Calculated properties

According to LAK, SrTiPt (P4/nmm) (on the lattice of SrHfPt) has a mean density of states in a window of roughly ±0.2 eV centred on EF of 1.052 states/eV per atom.

At the r2SCAN level, HfGeSe₄ (I4₁/a) shows a softest optical mode frequency at q = 0 (negative if unstable) of 56.00 cm-1.

According to PET-OMAD-S (machine-learned potential), GaAl₃As₂BiSb (Cm) has a bulk modulus B of 54 GPa.

Experiment gives unstrained PtS2 (P-3m1) a volume of 18.26 Å³/atom (diffraction). According to r2SCAN+D3(BJ), PtS₂ (platinum disulfide) (P6₃mc) (under biaxial strain of +1.6% in the (0001) plane) has an atomic volume of 19.4 A^3/atom.

According to r2SCAN, Cs₂KCo₃Se₆ (C2/m) (under biaxial strain of -2.4% in the (100) plane) (remark: without LO-TO splitting) has a highest-frequency Γ mode without LO–TO splitting of 275 cm-1.

At the TPSS level, MgHfIrRh (F4̄3m) shows a mean density of states in a window of roughly ±0.2 eV centred on EF of 0.220 states/eV per atom and an average band velocity magnitude at EF of 4.148 10⁵ m/s.

According to PBEsol, Rb4H4TeS3 (P1) (on the lattice of K4H4TeS3) (remark: doubtful) has an ε∞ (isotropic average) of 4.257 and a n∞ (orientational average) of 2.063.

According to HSE06, AgZrZn₂ (Amm2) has a computed band-gap energy of 0.00 eV.

As measured, Pt3In (Pm-3m) has a volume of 15.86 Å³/atom (diffraction). According to vdW-DF, Cu3Au-type Pt₃In has an atomic volume of 17.6 A^3/atom.

In the lab, MgGeO3 (Pbca) shows an optical gap of 5.68 eV (polycrystal, 295 K, diffuse reflectance). According to LMBJ, MgGeO₃ (magnesium metagermanate) (P2₁/m) has a computed smallest direct gap of 5.984 eV.

As measured, Li2Se (Fm-3m) has a volume of 18.05 Å³/atom (diffraction). According to PBEsol, Li₂Se (lithium selenide) (Fdd2) has an atomic volume of 17.1 A^3/atom.

According to HSE06, WPtS₂Se₂ (C2/m) has a computed band-gap energy of 0.00 eV.

According to WC, Cd₃ZnO₄ (P4̄3m) (+1% biaxial (110) strain at constant perpendicular cell length) (remark: without LO-TO splitting) has a highest-frequency Γ mode without LO–TO splitting of 486 cm-1.

At the LDA level, Mg2GeO4 (Cmc21) shows an electron effective mass m* of 0.33 m₀.

According to HSE06, KLi₂F₃ (I4/mmm) (remark: without LO-TO splitting) has a highest-frequency Γ mode without LO–TO splitting of 479 cm-1.

At the r2SCAN level, La₂W₄SiGe₃C₂ (I4mm) (uniaxial strain ε = -1.6% along [110]) shows an atomic volume of 16.7 A^3/atom.

At the SevenNet-0 (machine-learned potential) level, SrAg3Si2 (P6/mmm) shows a polycrystalline shear modulus in the Voigt-Reuss-Hill approximation of 16.99 GPa, an E_Hill of 47.48 GPa, a c11 of 92.49 GPa, a c12 of 55.41 GPa, a c13 of 70.01 GPa and a c33 of 145.1 GPa.

According to PET-MAD-S 1.6 (machine-learned potential), NbW3 (P4/mmm) has an atomic volume of 16.4 A^3/atom.

According to PBEsol, Nb2NiSi2 (Immm) has an electron-phonon resistivity at 300 K of 26.3 μΩ-cm.

At the GFN1-xTB (tight binding) level, Pb₆CdSe₇ (I4/mmm) shows an atomic volume of 26.1 A^3/atom.

At the rev-vdW-DF2 level, SbAsO4 (I41/a) (remark: without LO-TO splitting) shows a highest-frequency Γ mode without LO–TO splitting of 739 cm-1.

According to HSE06, Mg₂AgZn₂Hg (C2/m) (under biaxial strain of +0.75% in the (001) plane) has an atomic volume of 18.8 A^3/atom.

When AlTaO4 (C2/m) is measured, the thermal conductivity is 3.9 W/(m K) (polycrystal, 94.5% dense, 298 K, laser flash with DSC heat capacity). According to PBEsol, AlTaO₄ (aluminum tantalate) (P2/c) has a softest optical mode frequency at q = 0 (negative if unstable) of 119.8 cm-1, a Tr(κL)/3 at 300 K of 10.88 W/(m·K) and an isotopically pure lattice thermal conductivity κ_pure at 300 K, averaged over x, y and z of 10.89 W/(m·K).

At the PBEsol level, zincblende boron phosphide (uniaxial strain ε = -1.2% along [001]) shows a strain-induced change in total energy of 1.638 meV/atom and an axial stress under uniaxial loading (tensile positive) of -3.759 GPa.